DFT results

At the hybrid DFT (HSE06) level, HfHg2F8 (I-42m) shows a theoretical lowest direct bandgap of 4.87 eV.
According to DFT (r2SCAN), YRb3F6 (I4/mmm) has a V/N of 23.5 Å^3/atom. Experimentally, YRb3F6 (I4/mmm) has a volume of 20.16 Å³/atom (diffraction).
At the hybrid DFT (HSE06) level, Sr3GeO5 (P4/ncc) shows a formation energy from the elements of -2.62 eV per atom.
According to hybrid DFT (HSE06), WNbCr2O8 (Cmmm) has a theoretical Eg of 0.00 eV.
According to r²SCAN+rVV10, BaICl (P4/nmm) has a theoretical Eg of 3.98 eV.
At the r²SCAN+rVV10 level, SnBaP (P4/nmm) shows a V/N of 32.1 Å^3/atom.
According to r²SCAN+U, Cr2MgK4F11 (P4/mmm) (remark: the magnetic order is undecided) has a magnetic moment of 0.39 μ_B/atom.
At the r²SCAN+rVV10, under hydrostatic pressure level, Tl3Li3Br10 (P-1) shows a B (hydrostatic compression) of 19 GPa.
According to DFT-PBE, Cu2ZrMg (Fm-3m) has a formation energy from the elements of -0.19 eV per atom.
According to DFT (r2SCAN), Cr5O8 (P-1) has a density ρ of 5.11 g cm⁻³.
According to DFT-PBE, ReGd2B6 (Pmma) has a largest site-resolved magnetic moment of 6.89 μB, a saturation magnetization of 1.58 T, an absolute value of the spin polarization at EF of 7 % and a lowest energy among non-FM spin configurations, referenced to FM of 12 meV per magnetic atom.
At the r²SCAN+U level, Mn2Ca5O7 (R-3m) shows a V/N of 12.9 Å^3/atom.
At the DFT (r2SCAN) level, ZnMnThGe2 (P42/mmc) shows a theoretical Eg of 0.00 eV.
According to DFT (r2SCAN), KAsF6 (R-3) has a V/N of 13.8 Å^3/atom. In experiments on it, the volume is 14.17 Å³/atom (291 K, diffraction).
At the r²SCAN+rVV10 level, In2Na5Te6 (Cmc21) shows a formation energy from the elements of -0.86 eV per atom.
According to r²SCANh, Y2BO3Cl3 (P-62m) has a theoretical lowest direct bandgap of 5.00 eV and a density ρ of 4.24 g cm⁻³.